First-principles data

MgAg2GeTe4 (I-4) by PET-MAD-S 1.6 (machine-learned potential) → B_0 42 GPa
LiMgAs (Pnma) by PET-OMAD-S (machine-learned potential) → B_0 46 GPa
FeNi3S8 (R-3) by PET-OMat-S (machine-learned potential) → B_0 110 GPa
PdNi3GeSi3 (Pm) by PET-OMat-S (machine-learned potential) → B_0 147 GPa
Au (gold) by DFT-r2SCAN → B_0 155 GPa; vs observed: bulk modulus 166 GPa (approximate)
rhombohedral CaLu₂CrO₆ (R-3) by MACE-MPA-0 (machine-learned potential) → B_0 115 GPa
tetragonal Ag₅Pd₃ (I4/mmm) by PET-OMat-S (machine-learned potential) → B_0 113 GPa
Pt (platinum) by EAM (force field) → B_0 281 GPa; vs observed: bulk modulus 278 GPa
tetragonal Th₂AlH₄ (I4/mcm) by DFT-r2SCAN → B_0 101 GPa
trigonal Zn₃SeTe₂ (P3m1) by PET-OMAD-S+D3(BJ) (machine-learned potential) → B_0 58 GPa
In3PAs2 (I-4m2) by DFT-PBE → B_0 52 GPa
orthorhombic SrCl₂ (strontium chloride) (Pnnm) by PET-OMAD-S (machine-learned potential) → B_0 29 GPa; vs observed: SrCl2 (fluorite, Fm-3m): bulk modulus 36.81 GPa (298 K, adiabatic, from single-crystal constants, Brillouin scattering elastic constants)